Sr<sub>2</sub>MgP<sub>2</sub> (space group Cmc2<sub>1</sub>) | PET-MAD-S 1.6+D3(BJ) (machine-learned potential) | formation energy: -1.26 eV atom⁻¹
AgMgBi (space group F-43m), at 3 GPa | PET-OMAD-S (machine-learned potential) | atomic volume: 23.1 Å3/atom
NbS<sub>2</sub> (space group R-3m), under 1.5 GPa pressure | GFN1-xTB (tight binding) | lowest Γ-point phonon frequency excluding acoustic modes (imaginary reported as negative): 168.2 cm^-1
CsInMo2O8 (space group P-3m1), on the lattice of RbInMo2O8 | DFT-r2SCAN | calculated lowest direct bandgap: 4.728 eV
Na<sub>3</sub>TeF (space group Pm-3m), under 4 GPa pressure | AM05 | calculated lowest direct bandgap: 2.990 eV
K<sub>2</sub>CN<sub>2</sub> (space group C2/m) | DD-RSH-CAM | calculated band gap E<sub>g</sub>: 6.57 eV
LiFeF<sub>6</sub> (space group R-3) | DFT-PBEsol (remark: without LO-TO splitting) | highest Γ-point phonon frequency: 663 cm^-1
ScPdP (space group F-43m) | DFT (LDA) (remark: without LO-TO splitting) | highest Γ-point phonon frequency: 274 cm^-1
TiWN<sub>2</sub> (space group Pmm2) | SCAN+rVV10 | formation energy: -1.23 eV atom⁻¹
Sr<sub>2</sub>CdCl<sub>6</sub> (space group P-31m), under 1.5 GPa pressure | PET-OMat-S+D3(BJ) (machine-learned potential) (remark: without LO-TO splitting) | highest Γ-point phonon frequency: 212 cm^-1
SrSnTeO6 (space group P312) | DFT-HSE06 | bulk modulus K: 99 GPa
BaTeO<sub>3</sub> (space group P2<sub>1</sub>/m) | DFT-r2SCAN | calculated lowest direct bandgap: 3.203 eV; vs measured: smallest direct gap 3.8 eV (powder, diffuse reflectance)
Ga<sub>3</sub>AlPAs<sub>3</sub> (space group Pmm2) | r2SCAN+D4 (remark: without LO-TO splitting) | highest Γ-point phonon frequency: 425 cm^-1
Al<sub>4</sub>S<sub>4</sub>TeSe (space group Cm), biaxially strained by -4.5% in the (100) plane, cell otherwise fixed | rVV10 | lowest Γ-point phonon frequency excluding acoustic modes (imaginary reported as negative): 46.42 cm^-1
Nb<sub>3</sub>Ru (space group Immm) | DFT-r2SCAN | lowest Γ-point phonon frequency excluding acoustic modes (imaginary reported as negative): 150.6 cm^-1
Si<sub>2</sub>SnGe (space group Cc), [001] axis strained uniaxially by -1% | DFT-HSE06 | lattice constant a: 8.168 angstrom | b: 8.195 angstrom | cell length c: 6.956 angstrom | mass per unit volume: 4.318 g/cm³ | nearest-neighbor distance averaged over all atoms: 2.426 angstrom | minimum distance from Ge to its nearest neighbors: 2.410 angstrom